DFT results

crystal & space group & system & theory & remark & result & experiment \\
\hline
ordered Ta$_{0.5}$Nb$_{0.5}$C & P$\bar{6}$m2, hexagonal & -2.4% biaxial strain parallel to (0001) & DFT-LDA & without LO-TO splitting & highest Γ-point phonon frequency 729 1/cm & - \\
Ga2AlAs3 & P3m1 & - & PET-OMAD-S+D3(BJ) (machine-learned potential) & - & bulk modulus 70 GPa & - \\
Ga$_{3}$AsP$_{2}$O$_{12}$ & C2, monoclinic & (001) in-plane biaxial strain of +1.6%, no out-of-plane cell relaxation & r2SCAN meta-GGA & - & average nearest-neighbour interatomic distance 1.625 Å; minimum distance from O to its nearest neighbors 1.529 Å; d$_{max}$ from O to its first coordination shell 1.840 Å & - \\
TaZrHf$_{2}$O$_{8}$ & Pmm2, orthorhombic & +0.5% biaxial strain parallel to (001) & revTPSS & doubtful & D(E) averaged from about 0.4 eV below to about 0.4 eV above E$_{F}$ 0.283 states/eV per atom & - \\
ZnO & P4/nmm, tetragonal & - & DFT-LDA & doubtful & D(E) averaged from about 0.2 eV below to about 0.2 eV above E$_{F}$ 0.054 states/eV per atom & - \\
InCoNi & P6$_{3}$/mmc, hexagonal & at 4 GPa & DFT (PBE) & doubtful & net magnetic moment μ 0.3 μB per atom & - \\
MnInF5 & Cmcm & - & PBE+U & - & lattice constant a 4.028 Å; lattice parameter b 10.72 Å; cell parameter along the c axis 10.32 Å & - \\
PtNbTe$_{4}$ & P2/m, monoclinic & - & DFT-LDA & - & D(E) averaged from about 0.2 eV below to about 0.2 eV above E$_{F}$ 0.651 states/eV per atom & - \\
L12 MnPt$_{3}$ & - & keeping the Pt$_{3}$Zn lattice & DFT-LDA & - & D(E) averaged from about 0.2 eV below to about 0.2 eV above E$_{F}$ 0.857 states/eV per atom; electron spin polarization in an energy window around E$_{F}$ 35.80 %; maximum local spin moment 3.554 μ_B & unstrained MnPt3 (Pm-3m): ordered moment 3.6 μB (for Mn, 77 K, neutron diffraction with magnetization) \\
cubic RuSe$_{2}$ & - & - & HSE06 hybrid DFT & - & calculated direct gap E$_{g}$,dir 1.305 eV & - \\
CsHgNiF6 & Imma & - & PBE+U & - & mean atomic volume 17 A^3/atom & - \\
monoclinic WO$_{3}$ & P2$_{1}$/c, monoclinic & +2% axial strain along [100] at fixed cross-section & DFT (PBE) & doubtful & hole effective mass m$_{h}$* harmonically averaged over directions 1.670 m_0 & - \\